Calculated properties

AlTc$_{2}$Ti$_{3}$ (No. 227) / r2SCAN / V/N 16 Å³ per atom
rock-salt scandium monoselenide / r2SCAN+rVV10 / V/N 20 Å³ per atom; vs measured: volume = 20.09 Å³/atom (diffraction)